W (space group Im-3m) by GFN1-xTB (tight binding) -> VRH shear modulus G 135.0 GPa, aggregate Young's modulus Y (VRH) 349.7 GPa, single-crystal elastic constant C11 420.8 GPa, single-crystal elastic constant C12 215.3 GPa, single-crystal elastic constant C44 162.2 GPa, isotropic Poisson ratio (VRH) 0.295 [experimental value: shear modulus 150 GPa (approximate), Young's modulus 400 GPa (bcc), C11 501 GPa (bcc), C12 198 GPa (cubic, single crystal, 293 K), C44 152 GPa (single crystal, 298 K), Poisson's ratio 0.28 (polycrystal, 295 K)]